{"formula": "Cs2InSb", "sg": "P21/m", "case": "+0.5% uniaxial strain along [010]", "xc": "PET-OMAD-S (machine-learned potential)", "strain energy [meV/atom]": 0.076, "uniaxial stress (tension positive) [GPa]": 0.105}
{"formula": "AuNi6Pt", "sg": "P4/mmm", "case": "-2.25% biaxial strain in the (001) plane, other dimensions held", "xc": "PBEsol+DMFT", "largest persistent d-electron local moment in the paramagnet [Bohr magnetons]": 0.334, "maximum equal-time d-shell moment [Bohr magnetons]": 1.042, "quasiparticle mass renormalisation": 2.059}
{"formula": "Cu7Sb", "sg": "Fm-3m", "xc": "GFN1-xTB (tight binding)", "polycrystalline longitudinal sound velocity [km/s]": 3.907, "S-wave velocity of the polycrystalline material [km/s]": 1.579, "Debye characteristic temperature from elastic data [K]": 219.1}
{"formula": "TlPtSe", "sg": "C2/m", "xc": "DFT (PBEsol)", "lowest zone-centre optic mode frequency (negative when imaginary) [cm-1]": 50.21}
{"formula": "PdCo2Fe2Ni2", "sg": "Pm", "case": "Pm order with 46% unlike pairs", "xc": "MACE-MPA-0 (machine-learned potential)", "ΔEf [eV/atom]": 0.07}
{"formula": "AlKSiO4", "sg": "I-4", "case": "-1.5% biaxial strain in the (001) plane", "xc": "r2SCAN0", "calculated minimum direct band gap [eV]": 7.533, "median optical transition energy [eV]": 16.26}
{"formula": "PbPd7As2", "sg": "I4/mmm", "xc": "DFT (PBEsol)", "remark": "doubtful", "average DOS within approximately ±0.2 eV of the Fermi level [states/eV per atom]": 0.443}
{"formula": "Al2FeSr", "sg": "Cmcm", "xc": "SCAN+rVV10", "remark": "not the ground state", "total magnetic moment per atom [Bohr magnetons per atom]": 0.55}
{"formula": "CoMg3O4", "sg": "Cmmm", "xc": "AM05", "total magnetic moment per atom [Bohr magnetons per atom]": 0.38}
{"formula": "ZnGaSnSb3", "sg": "Imm2", "xc": "DFT (r2SCAN)", "calculated band gap Eg [eV]": 0.00}
{"formula": "HfSn2PtS8", "sg": "P3m1", "xc": "vdW-DF-C09", "hole effective mass (harmonic mean over directions) [m₀]": 1.865}
{"formula": "Nb6WTa5", "sg": "Immm", "xc": "DFT (r2SCAN)", "average DOS within approximately ±0.4 eV of the Fermi level [states/eV per atom]": 1.242, "VRH shear modulus G [GPa]": 53.84, "Hill Young's modulus EH [GPa]": 148.0, "Poisson's ratio (Hill)": 0.374, "polycrystalline longitudinal sound velocity [km/s]": 4.582, "S-wave velocity of the polycrystalline material [km/s]": 2.053}
{"formula": "cubic perovskite NbKO3", "case": "+2% uniaxial strain along [001]", "xc": "DD-PBE0", "calculated band gap Eg [eV]": 2.66}
{"formula": "Cu6Ir", "sg": "Fmmm", "xc": "DFT (PBEsol)", "average DOS within approximately ±0.2 eV of the Fermi level [states/eV per atom]": 0.453}
{"formula": "L21 AlCo2Ta", "case": "+2% biaxial strain in the (110) plane", "xc": "OFR2", "average DOS within approximately ±0.2 eV of the Fermi level [states/eV per atom]": 0.234, "average vF [10⁵ m/s]": 4.310, "DOS spin polarization near EF [%]": 99.96, "largest single-site spin moment (m_max) [Bohr magnetons]": 1.060, "strain energy [meV/atom]": 12.26, "mean in-plane normal stress in the tension-positive convention [GPa]": 7.904, "measured": "unstrained AlCo2Ta (Fm-3m): ordered moment = 0.75 μB (for Co)"}
{"formula": "rock salt CdTe", "sg": "Fm-3m", "case": "+1.6% uniaxial strain along [001]", "xc": "hybrid DFT (HSE06)", "average DOS within approximately ±0.2 eV of the Fermi level [states/eV per atom]": 0.319, "average vF [10⁵ m/s]": 5.160, "strain energy [meV/atom]": 1.183, "uniaxial stress (tension positive) [GPa]": 1.071}